Q: What does r2SCAN+D3(BJ) give for monoclinic MoSTe (Cm, monoclinic) (+1.5% uniaxial strain along [010])?
A: The energy relative to the unstrained cell is 2.311 meV/atom and the uniaxial stress, positive in tension is 2.204 GPa.

Task: estimate the CHGNet 0.3.0 (machine-learned potential) result for orthorhombic V2MoO8 (Cmm2, orthorhombic) (-1% biaxial strain in the (001) plane).
Answer: volume 13.6 Å³ per atom
In experiments on unstrained V2MoO8 (Cmm2), the volume is 13.18 Å³/atom (diffraction).